* InWO$_4$ in #14: r2SCAN+U average In vibrational frequency ω$_{av}$ 170 cm-1, average W vibrational frequency ω$_{av}$ 182 cm-1, average O vibrational frequency ω$_{av}$ 442 cm-1
* CaIrO3 in Cmcm: r2SCAN centroid of the phonon DOS 353 cm-1, Debye temperature Θ$_D$ based on the mean phonon frequency ⟨ω⟩ 677 K, maximum phonon gap 38 cm-1, zero-point vibrational energy 65.6 meV/atom, constant-volume specific heat capacity at 298 K 0.343 kJ/(kg K); vs expt.: Debye temperature = 433 K (polycrystal, calorimetric, Cp/T against T^2 below 14 K)
* Zn2SiO4 in I-42m: r2SCAN average Zn vibrational frequency ω$_{av}$ 185 cm-1, average Si vibrational frequency ω$_{av}$ 589 cm-1, average O vibrational frequency ω$_{av}$ 506 cm-1
* In$_4$Sn$_3$O$_{12}$ in #1: r2SCAN average In vibrational frequency ω$_{av}$ 169 cm-1, average Sn vibrational frequency ω$_{av}$ 201 cm-1, average O vibrational frequency ω$_{av}$ 442 cm-1
* 6H-cadmium iodide in #156: r2SCAN+rVV10 average Cd vibrational frequency ω$_{av}$ 83 cm-1, average I vibrational frequency ω$_{av}$ 78 cm-1
* BaGe$_3$ in #194: r2SCAN average Ba vibrational frequency ω$_{av}$ 78 cm-1, average Ge vibrational frequency ω$_{av}$ 122 cm-1
* manganotapiolite (manganese tantalate): r2SCAN+U average Mn vibrational frequency ω$_{av}$ 191 cm-1, average Ta vibrational frequency ω$_{av}$ 168 cm-1, average O vibrational frequency ω$_{av}$ 446 cm-1
* Mn$_2$TiS$_4$ in #12: r2SCAN average Mn vibrational frequency ω$_{av}$ 148 cm-1, average Ti vibrational frequency ω$_{av}$ 189 cm-1, average S vibrational frequency ω$_{av}$ 235 cm-1
* NbF$_4$ (niobium tetrafluoride) in #139: r2SCAN+rVV10 average Nb vibrational frequency ω$_{av}$ 245 cm-1, average F vibrational frequency ω$_{av}$ 295 cm-1
* Ba$_6$N$_3$HCl$_2$ in #164: r2SCAN+rVV10 average Ba vibrational frequency ω$_{av}$ 89 cm-1, average N vibrational frequency ω$_{av}$ 236 cm-1, average H vibrational frequency ω$_{av}$ 582 cm-1, average Cl vibrational frequency ω$_{av}$ 130 cm-1
* MnMoSe4 in P-6m2: r2SCAN+rVV10 average Mn vibrational frequency ω$_{av}$ 227 cm-1, average Mo vibrational frequency ω$_{av}$ 226 cm-1, average Se vibrational frequency ω$_{av}$ 169 cm-1
* Mg3Al14O24 in Cm: r2SCAN average Mg vibrational frequency ω$_{av}$ 373 cm-1, average Al vibrational frequency ω$_{av}$ 440 cm-1, average O vibrational frequency ω$_{av}$ 525 cm-1